Calculated properties

crystal & space group & case & measured & theory & remark & result \\
\hline
orthorhombic BaHgSnS4 & Ama2, orthorhombic & - & - & r2SCAN+rVV10 & - & first-neighbor distance r(Sn–S) 2.35 Å; first-neighbor distance r(Hg–S) 2.43 Å; first-neighbor distance r(Ba–S) 3.22 Å \\
rhombohedral K4MnBr6 & R-3c, rhombohedral & calculated at 300 K & - & r2SCAN+U+rVV10 & - & lattice thermal conductivity κL 0.51 W m⁻¹ K⁻¹; lattice thermal conductivity without isotope scattering 0.51 W m⁻¹ K⁻¹; lattice thermal conductivity of a polycrystal with 100 nm grains 0.47 W m⁻¹ K⁻¹; lattice contribution to the thermal diffusivity 0.40 mm²/s; constant-volume heat capacity 1.28 MJ/(m³ K); heat-capacity-weighted anharmonic linewidth-to-frequency ratio in percent 6.8 \\
trigonal GaAlN2 & P3m1, trigonal & positive charge carriers (holes) & - & HSE06 + spin-orbit coupling & - & thermoelectric power at 600 K and a carrier density of 1e+18 cm⁻³ 720 uV/K; thermoelectric power at 600 K and a carrier density of 1e+19 cm⁻³ 522 uV/K; thermoelectric power at 600 K and a carrier density of 1e+20 cm⁻³ 327 uV/K; thermoelectric power at 600 K and a carrier density of 1e+21 cm⁻³ 155 uV/K \\
monoclinic PrRuSi2 & P2_1/m, monoclinic & - & - & r²SCAN & - & root-mean-square displacement of silicon atoms along a at 298 K 0.075 Å; rms vibrational amplitude of Si in the b direction at 298 K 0.072 Å; u_rms of Si along c at 298 K 0.072 Å \\
orthorhombic BaY2S4 & Cmcm, orthorhombic & - & - & HSE & - & high-frequency dielectric constant 5.32; n 2.31; Δn 0.039; sub-bandgap reflectance 0.156; electronic polarizability αe 25.3 Å³ per formula unit \\
orthorhombic CaYCuTe2Se & Cmcm, orthorhombic & - & - & r2SCAN+rVV10 and r2SCAN & - & frequency of the most intense IR-active phonon 159 1/cm; band strength A of the most intense IR absorption 446 km/mol; infrared intensity sum 1666 km/mol; highest polar LO phonon frequency 215 1/cm \\
triclinic MnPF & P-1, triclinic & calculated at 300 K & - & r²SCAN & - & cubic anharmonicity of the forces at classical thermal amplitudes as a percentage of the harmonic term 24; percentage of the inverse lifetime of heat-carrying phonons due to four-phonon collisions 7; 100 × κC/(κP + κC) 5 \\
tetragonal MgHgS2 & P-4m2, tetragonal & - & - & r²SCAN & signs depend on the cell's orientation & piezoelectric constant d15 -19.4 pC/N; piezoelectric constant d31 -7.7 pC/N \\
rhombohedral Ba2CdB6O12 & R-3, rhombohedral & n-type conduction & - & r2SCAN + spin-orbit coupling & - & thermoelectric power at 900 K and a carrier density of 1e+18 cm⁻³ -564 uV/K; thermoelectric power at 900 K and a carrier density of 1e+19 cm⁻³ -366 uV/K; thermoelectric power at 900 K and a carrier density of 1e+20 cm⁻³ -180 uV/K \\
half-Heusler titanium nickel tin & - & calculated at 600 K & - & r²SCAN & - & lattice thermal conductivity κL 8.5 W m⁻¹ K⁻¹; lattice thermal conductivity without isotope scattering 8.7 W m⁻¹ K⁻¹; lattice thermal conductivity of a polycrystal with 100 nm grains 5.5 W m⁻¹ K⁻¹; lattice contribution to the thermal diffusivity 3.6 mm²/s; constant-volume heat capacity 2.37 MJ/(m³ K); heat-capacity-weighted anharmonic linewidth-to-frequency ratio in percent 1.2 \\
VAs2O7 & P21 & at 600 K & - & r2SCAN+U & - & lattice thermal conductivity κL 1.7 W m⁻¹ K⁻¹; lattice thermal conductivity without isotope scattering 1.7 W m⁻¹ K⁻¹; lattice thermal conductivity of a polycrystal with 100 nm grains 1.5 W m⁻¹ K⁻¹; lattice contribution to the thermal diffusivity 0.61 mm²/s; constant-volume heat capacity 2.70 MJ/(m³ K); heat-capacity-weighted anharmonic linewidth-to-frequency ratio in percent 5.2 \\
monoclinic disodium phosphate (Na2HPO4) & P2_1/c, monoclinic & positive charge carriers (holes) & - & HSE06 + spin-orbit coupling & The holes are so heavy that they may hop rather than move in bands, which the calculation assumes & (S²σ/τ)_max at T = 300 K 6.4 ×10¹⁰ W/(m K² s); (S²σ/τ)_max at T = 600 K 5.2 ×10¹⁰ W/(m K² s); (S²σ/τ)_max at T = 900 K 4.4 ×10¹⁰ W/(m K² s) \\
monoclinic AsS2 & C2, monoclinic & - & - & r2SCAN+rVV10 and r2SCAN & - & maximum longitudinal piezoelectric coefficient e33* 1.02 C/m²; effective d33 along the optimum direction 44.1 pC/N; max. piezo charge constant d (shear mode) 45.6 pC/N; hydrostatic piezoelectric strain coefficient (magnitude) 33.7 pC/N; highest longitudinal piezoelectric coefficient g 291 mV m/N; highest electromechanical coupling constant K² (thickness mode) 25.9 % \\
stannite copper zinc silicon sulfide & - & - & - & r²SCAN & - & high-frequency dielectric constant 6.76; ionic dielectric constant 2.31; n 2.60; Δn 0.080; sub-bandgap reflectance 0.198; electronic polarizability αe 22.5 Å³ per formula unit \\
zinc-blende GaAs & F-43m & - & - & r2SCAN + spin-orbit coupling & The undoped crystal's own electrons and holes change the coefficient by 10 μV/K or more up to 10¹⁸ per cm³ at 900 K, and the second set's often at heavier doping and lower temperature too. Those values hang on the gap, and on giving electrons and holes the same relaxation time. r2SCAN usually makes a gap too narrow. HSE06 gives these bands a gap of 1.26 eV & intrinsic carrier concentration at 600 K 1.6e+15 cm^-3; intrinsic carrier concentration at 900 K 5.9e+16 cm^-3 \\
CaZn2Si2O7·H2O & Aea2 & - & - & r²SCAN & signs depend on the cell's orientation & piezoelectric matrix element e15 (stress-charge form) 0.50 C/m²; piezoelectric matrix element e24 (stress-charge form) 0.03 C/m²; piezoelectric matrix element e31 (stress-charge form) 0.04 C/m²; piezoelectric matrix element e32 (stress-charge form) -0.40 C/m²; piezoelectric matrix element e33 (stress-charge form) -0.25 C/m² \\
tetragonal AgZn2GaS4 & I-42m, tetragonal & calculated at 300 K & - & r²SCAN & - & median MFP of heat-carrying phonons 87 nm; median group velocity of heat-carrying phonons 2.2 km/s; median lifetime of heat-carrying phonons 39 ps \\
WMoTe2Se2 & P-6m2 & at 300 K & - & r2SCAN+rVV10 & - & median MFP of heat-carrying phonons 100 nm; median group velocity of heat-carrying phonons 2.4 km/s; median lifetime of heat-carrying phonons 38 ps \\
Mg15ZnO16 & P4/mmm & - & - & r²SCAN & - & first-neighbor distance r(Mg–O) 2.08 Å; first-neighbor distance r(Zn–O) 2.13 Å \\
tetragonal ZrCuSiP & P4/nmm, tetragonal & - & - & HSE06 + spin-orbit coupling & - & ratio of a-axis electrical conductivity to relaxation time at 300 K without doping 310 ×10¹⁸ per Ω m s; ratio of a-axis electrical conductivity to relaxation time at 600 K without doping 300 ×10¹⁸ per Ω m s; ratio of a-axis electrical conductivity to relaxation time at 900 K without doping 300 ×10¹⁸ per Ω m s; intrinsic electrical conductivity in the c direction divided by the relaxation time at 300 K 97 ×10¹⁸ per Ω m s; intrinsic electrical conductivity in the c direction divided by the relaxation time at 600 K 97 ×10¹⁸ per Ω m s; intrinsic electrical conductivity in the c direction divided by the relaxation time at 900 K 99 ×10¹⁸ per Ω m s \\
NaMg(SO4)F·2H2O & P21/m & holes & - & r2SCAN + spin-orbit coupling & The holes are so heavy that they may hop rather than move in bands, which the calculation assumes & thermoelectric power at 600 K and a carrier density of 1e+18 cm⁻³ 804 uV/K; thermoelectric power at 600 K and a carrier density of 1e+19 cm⁻³ 605 uV/K; thermoelectric power at 600 K and a carrier density of 1e+20 cm⁻³ 407 uV/K; thermoelectric power at 600 K and a carrier density of 1e+21 cm⁻³ 208 uV/K \\
MoO3 & P4/nmm & - & MoO3 (Pnma): volume 12.68 Å³/atom (diffraction) & r²SCAN & - & cell volume per atom 14.2 Å3/atom \\
K3InP2 & Ibam & at 300 K & - & r2SCAN+rVV10 & - & median MFP of heat-carrying phonons 14 nm; median group velocity of heat-carrying phonons 1.8 km/s; median lifetime of heat-carrying phonons 7.4 ps \\
rhombohedral AgBi2RuO6 & R3, rhombohedral & - & - & r²SCAN & - & ω_max 615 1/cm; DOS-weighted average phonon frequency ωav 273 1/cm; Debye temperature from the first moment of the phonon density of states 525 K; maximum phonon gap width Δω_max 22 1/cm; zero-point vibrational energy (ZPVE) 50.9 meV/atom; mass-specific isochoric heat capacity at 298 K 0.289 kJ/(kg K) \\